| Formula | Space group | experimental value | Theory | Result |
|---|---|---|---|---|
| Mn8WZr3 | No. 1 | - | DFT-r2SCAN | total spin mag. moment incl. SO coupling 4.74 μB per formula unit |
| C16H10O10Zn2 | P-1 | volume = 10.15 Å³/atom (296 K, diffraction) | r2SCAN+rVV10 | average volume per atom 10 Å³ per atom |
| SnP2Se6 | R3 | - | r2SCAN+rVV10 | in-plane (ab) hole effective mass 0.63 mₑ |
| Mn5MgS8 | No. 119 | - | DFT-r2SCAN | g(EF) 0.31 per eV per atom |